Simulation summary

formula  symmetry  theory  remark  heat of formation [eV per atom]  experiment
brucite Mg(OH)2  P-3m1  DFT-PBE  -  -1.72  formation enthalpy = -924.7 kJ/mol (trigonal, 298 K)
Hf2Au  I4/mmm  B3LYP  -  -0.47  -
monoclinic GeK4P4S12  C2/c  B3LYP  it relaxed far from the starting structure  -0.76  -
chalcopyrite cadmium tin arsenide  -  DFT-PBEsol  -  -0.09  formation enthalpy = -60.7 kJ/mol
rock-salt zirconium nitride  Fm-3m  rVV10  -  -1.78  formation enthalpy = -365.5 kJ/mol (B1)
double perovskite tricalcium tungstate  -  RPBE  -  -2.64  formation enthalpy = -2930 kJ/mol (298 K, thermochemical tables)
orthorhombic GeTe4Zr  Cmc21  HSEsol  -  -0.63  -
triclinic strontium lithium nitridoaluminate (LiSrAl3N4)  P-1  SCAN  -  -1.40  -
Cs2CdGe3S8  P212121  BEEF-vdW  -  -0.75  -
monoclinic nickel tungstate  -  r²SCAN, corrected for spin-orbit coupling  -  -1.98  formation enthalpy = -1.9482 eV/atom (298 K)
beta-germanium nitride  -  SCAN  -  -0.12  Ge3N4 (phase not stated): formation enthalpy = -15.7 kcal/mol (298 K)
trigonal Ag2RbS4Sb  P3221  r²SCAN+rVV10  -  -0.48  -